First-principles data

crystal, space group, case, method, remark, result, measured
W3Nb6Ta(31-1), P21/m, -, r²SCAN, -, vacuum work function 4.65 eV, -
diamond (C), -, -, r²SCAN, -, compression modulus 451 GPa, bulk modulus 435 GPa (diamond)
magnesium germanium nitride (010)/zinc germanium nitride (010) stack, -, -, r2SCAN+rVV10, -, interfacial work of separation 4.18 J/m2; shortest distance across the interface 1.86 angstrom; interface dipole Δ -0.892 eV, -
Ag(001) on TiO2(101) (anatase structure), -, -, r2SCAN+rVV10, this method failed a lab check: a work of adhesion's change between two substrates, "interfacial work of separation 0.670 J/m2; min(W_sep, 2γ_metal) 0.668 J/m2; θ_c 119 degrees", -
platinum diarsenide (100)/iron diselenide (101) stack, -, -, r2SCAN+rVV10, -, interfacial work of separation 1.70 J/m2; shortest distance across the interface 2.38 angstrom; interface dipole Δ 0.496 eV, -
gold(111)/calcium metaantimonate (11-20) stack, -, -, r2SCAN+rVV10, this method failed a lab check: work of separation, interfacial work of separation 1.14 J/m2, -
Ca3PN(110) on a calcium cyanamide (01-12) substrate, -, -, r2SCAN+rVV10 with HSE06 band edges, -, valence-band offset (Ca3PN minus CaCN2) 3.28 eV; conduction-band offset (Ca3PN minus CaCN2) 0.0475 eV, -
Tl3Sr2YO8, P21/m, -, HSE06, -, theoretical band gap E_g 2.09 eV, -
Ni, -, NSP calculation, r²SCAN, -, mass density 9.38 g cm⁻³; cohesive energy E_c 4.53 eV atom⁻¹; density of states at the Fermi energy 3.422 per eV per atom, "Ni (Fm-3m): density 8.9 g/cm³ (fibre), cohesive energy 4.46 eV per atom (heat of atomization)"
AlTi, R-3m, -, "a learned potential, on a structure that the potential relaxed and DFT didn't", -, "equilibrium volume V_0 from ML force field relaxation only (no DFT relaxation) 16.14 Å3/atom; energy of formation ΔE_f from a machine-learned interatomic potential at the geometry optimized with that potential rather than DFT -0.348 eV atom⁻¹; MLP-predicted formation energy with respect to competing phases for a structure relaxed by the MLP only, without DFT 50 meV/atom", "AlTi (P4/mmm): formation enthalpy -72.7 kJ/mol, or -0.377 eV per atom"
rhenium(0001)/magnesium carbonate (10−14) (calcite type) interface, -, -, r2SCAN+rVV10, this method failed a lab check: a work of adhesion's change between two substrates, "interfacial work of separation 0.670 J/m2; min(W_sep, 2γ_metal) 0.675 J/m2; θ_c 142 degrees", -
Ta6C2N, Pbcn, -, r²SCAN, -, "W_adh with Cu(111) (DFT, r²SCAN) 3.87 J/m2; adhesion-to-cohesion ratio for contact with copper (111) at the r²SCAN level 1.23", -
Pnma YScO3(100) on F-43m GaN(110), -, -, r2SCAN+rVV10 with HSE06 band edges, -, valence-band offset (YScO3 minus GaN) -1.53 eV; conduction-band offset (YScO3 minus GaN) 1.77 eV, -
"body-centered cubic tungsten(110)/zinc fluoride (100) stack, lattice match 2", -, -, r2SCAN+rVV10, this method failed a lab check: work of separation, interfacial work of separation 1.86 J/m2, -
P63mc ZnO(10-10) on Pmc21 InGaN2(010) [wurtzite (10-10)], -, -, r2SCAN+rVV10, -, interfacial work of separation 2.88 J/m2; shortest distance across the interface 1.98 angstrom; interface dipole Δ 0.155 eV, -
strontium selenide (100)/tristrontium silicate (101) stack, -, -, r2SCAN+rVV10, -, interfacial work of separation 0.796 J/m2; shortest distance across the interface 2.35 angstrom; interface dipole Δ 0.318 eV, -
trigonal silica(10-10)/GST124(0001) stack, -, -, r2SCAN+rVV10, -, shortest distance across the interface 1.97 angstrom, -
"platinum(100)/thallium chloride (110) stack, lattice match 3", -, -, r2SCAN+rVV10, -, shortest distance across the interface 2.41 angstrom; interface dipole Δ 1.39 eV, -
Ga2ZnIr3, P4/mmm, -, PBEsol, -, magnetization M 0.00 μB per atom, -
F-43m InAs(100) on Fm-3m PbS(100), -, -, r2SCAN+rVV10, -, interfacial work of separation 0.686 J/m2; shortest distance across the interface 2.63 angstrom; interface dipole Δ 0.451 eV, -
lanthanum chromite (001)/cadmium diphosphide (100) stack, -, -, r2SCAN+rVV10, -, interfacial work of separation 1.02 J/m2; shortest distance across the interface 2.21 angstrom; interface dipole Δ -0.209 eV, -
Ag/W, -, -, r²SCAN, -, interfacial energy 2.11 J/m2; W_sep 2.34 J/m2, -
"cubic zinc sulfide (111)B/gallium selenide (0001) (P63/mmc) stack, lattice match 2", -, -, r2SCAN+rVV10, -, interfacial work of separation 0.470 J/m2; shortest distance across the interface 2.47 angstrom; interface dipole Δ 0.715 eV, -
zinc oxide (0001)A/molybdenum diselenide (0001) stack, -, -, r2SCAN+rVV10, -, interfacial work of separation 0.566 J/m2; shortest distance across the interface 2.73 angstrom; interface dipole Δ 0.510 eV, -